Compound & Symmetry & System & Theory & Remark & Result & measured \\
\hline
MnCrPt₆ & P4/mmm, No. 123 & - & DFT-PBEsol & doubtful & MAE (positive for easy axis) 0.100 meV per atom; magnetocrystalline anisotropy energy density (positive for an easy axis) 1.111 MJ/m³ & - \\
Ca₃RhCu & P2₁/m, No. 11 & - & MS-PBEl & - & N(E) within ~0.4 eV of EF 0.427 states/eV per atom & - \\
(001)-oriented Ba₈AuIn₂ surface & C2/m, No. 12 & 22.7 Å film & vdW-DF2 & doubtful: the cells may differ in a second way, such as a distortion that only some of them made, so their differences needn't come from the stated change & electron work function 0.7 eV & - \\
AgAuCuGa₂ & Fmm2, No. 42 & - & DFT (r2SCAN) & - & N(E) within ~0.4 eV of EF 0.285 states/eV per atom; excess enthalpy over a mechanical mixture of I4mm Ag₂CuGa₂ and I4mm Au₂CuGa₂ -14.04 meV per atom & - \\
CaSnO3 & R-3 & - & rev-vdW-DF2 & - & computed largest Eg near the Fermi energy 3.200 eV; computed occupied-unoccupied gap 3.200 eV & band gap = 4.4 eV (powder, optical absorption) \\
KSe & P6̄2m, No. 189 & neutral K interstitial, 36-atom cell & DD-r2SCANH & - & maximum local spin moment 0.101 Bohr magnetons & - \\
Hf5Rh4Zn & P4/mmm & Nb substituting for Hf (site 1 of 3), 1 in 20 & TASK & - & N(E) within ~0.4 eV of EF 0.644 states/eV per atom & - \\
SrLa₅In₆ & Immm, No. 71 & neutral La-on-In antisite (next to 6 In, 6 La and 2 Sr), 24-atom cell & DFT (r2SCAN) & - & N(E) within ~0.4 eV of EF 0.759 states/eV per atom & - \\
Mn2SnF6 & P-31m & neutral Mn vacancy, 27-atom cell & DFT-PBEsol & - & net magnetic moment of the simulation cell (spin only) 25 Bohr magnetons; maximum local spin moment 4.233 Bohr magnetons & - \\
MgV₂HfO₆ & R3, No. 146 & Sb-for-Hf substitution, 1 in 4 & DFT (r2SCAN) & - & ΔE_sub 7.1 eV & - \\
(010)-oriented TaNbO₅ surface & P2₁/m, No. 11 & 3.8 Å film & DFT (r2SCAN) & - & average nearest-neighbor distance ⟨dNN⟩ 1.850 angstrom; vertical distance between the film's topmost and bottommost nuclei 2.240 angstrom; shortest interatomic distance d_min 1.807 angstrom & - \\
YRhAu₂ & I4/mmm, No. 139 & - & PET-OMat-S (machine-learned potential) & - & lowest zone-centre optic mode frequency (negative when imaginary) 78.31 cm^-1 & - \\
(010)-oriented In₃PSb₂ surface & Cm, No. 8 & 13.4 Å film & DFT-PBEsol & - & E_vac − E_CBM 4.1 eV & - \\
Sr₂FeNbO₆ & P2₁/c, No. 14 & neutral Nb monovacancy, 40-atom cell & r2SCAN+rVV10 & not the ground state & net magnetic moment of the simulation cell (spin only) 15 Bohr magnetons; maximum local spin moment 3.708 Bohr magnetons & - \\
cubic BaZrO₃ & - & Y-for-Ba substitution, 1 in 8 & DFT (r2SCAN) & doubtful & ΔE_sub 1.7 eV & - \\
Y2NiZn & - & (110) film, about 10 Å thick & hybrid DFT (HSE06) & - & N(E) within ~0.2 eV of EF 0.612 states/eV per atom & - \\
(001)-oriented CaCoF₄ surface & I4₁/a, No. 88 & 5.5 Å film & DFT (LDA) & doubtful: it includes the strain energy of another functional's geometry & specific surface energy 0.7 J m-2 & - \\
In4AsSb3 & I-42m & neutral As-on-Sb antisite (site 1 of 2), 32-atom cell, from the pure elements & DFT (LDA) & doubtful: it includes the strain energy of another functional's geometry & E_f 0.1 eV & - \\
Ba₂NiO₄ & I4/mmm, No. 139 & - & HISS & - & computed electronic band gap 0.0 eV & - \\
(101)-oriented Rh₂In₂Sn surface & P4/mbm, No. 127 & 11.4 Å film & hybrid DFT (HSE06) & - & N(E) within ~0.2 eV of EF 0.359 states/eV per atom & - \\
CoPd2 & C2/m & (001) surface, 11.9 Å film & DFT (r2SCAN) & - & net spin moment 0.9 μ_B/atom & - \\
(010)-oriented Y₂ZnSn surface & P2₁/m, No. 11 & 8.4 Å film & DFT (r2SCAN) & - & specific surface energy 1.1 J m-2 & - \\
(010)-oriented Sc₆Ir₅Pt surface & Cmmm, No. 65 & 19.9 Å film & DFT-PBEsol & - & specific surface energy 2.1 J m-2 & - \\
Fe₂Ir & C2/m, No. 12 & - & DFT (LDA) & - & net spin moment 1.8 μ_B/atom & - \\
SrOs₂O₆ & P3̄1m, No. 162 & - & DFT-PBEsol & - & Voigt–Reuss–Hill shear modulus 35.87 GPa; VRH-averaged elastic modulus E 96.09 GPa; elastic stiffness coefficient c11 209.9 GPa; elastic stiffness coefficient c12 139.3 GPa; elastic stiffness coefficient c13 63.16 GPa; elastic stiffness coefficient c33 88.48 GPa & - \\
LaScAgGa & - & (110)-oriented film, about 13 Å thick & DFT-PBEsol & - & computed electronic band gap 0.0 eV & - \\
(101̄1)-oriented AgCu₈ surface & R3̄, No. 148 & 3.8 Å film & DFT-PBEsol & - & N(E) within ~0.2 eV of EF 0.322 states/eV per atom & - \\
ZrIrPtZn & I4̄m2, No. 119 & Nb-for-Zr substitution, 1 in 8 & DFT (r2SCAN) & - & N(E) within ~0.4 eV of EF 0.310 states/eV per atom & - \\
(100)-oriented CoMnS₃ surface & P2₁/m, No. 11 & 11.3 Å film & HISS & doubtful & electron work function 6.1 eV & - \\
(010)-oriented MgCu₂SiSe₃Te surface & Cm, No. 8 & 12.2 Å film & HISS & - & ionization potential (IP) 6.4 eV & - \\
Rb2KNbO4 & I-42m & Ca substituting for K, 1 in 4 & DFT-PBEsol & - & ΔE_sub 0.1 eV & - \\
Y6IrO12 & R-3 & neutral O interstitial, 38-atom cell & TASK & - & net magnetic moment of the simulation cell (spin only) 6 Bohr magnetons; maximum local spin moment 1.730 Bohr magnetons & - \\